DFT results

compound, space group, theory, remark, magnetization M [μB/atom], lab value
GdRh2, Fd-3m, vdW-DF-cx, -, 2.33, "net moment 2.33 μB/atom (roughly, by magnetic measurements)"
C14 YOs2, P63/mmc, rVV10, -, 0.00, -
rock-salt GdN, -, rVV10, -, 3.50, saturation moment per atom 3.5 μB
NaVSi₂O₆ pyroxene, -, r2SCAN+rVV10, in its own antiferromagnetic order, 0.00, -
beta-FeSe, P4/nmm, r2SCANh, in its own antiferromagnetic order, 0.00, -
olivine LiMnPO₄, -, r2SCAN+D4, in its own antiferromagnetic order, 0.00, -
UAs₂, P4/nmm, DFT-LDA, in its own antiferromagnetic order, 0.00, -
CoTa2O6, P42/mnm, GGA-PBEsol, in its own antiferromagnetic order, 0.00, -
spinel CdFe2O4, Fd-3m, revPBE, in its own antiferromagnetic order, 0.00, -
TaCl3, C2/m, HSEsol, -, 0.00, -
CrSi, P213, r2SCAN+D4, -, 0.30, -
O'3-NaNiO2, C2/m, DFT-LDA, in its own antiferromagnetic order, 0.00, -